DFT results

crystal, space group, theory, V/N [Å³ per atom], expt.
molybdenum phosphide (MoP), Pnma, GGA-PBEsol, 14.2, MoP (P-6m2): volume 14.35 Å³/atom (diffraction)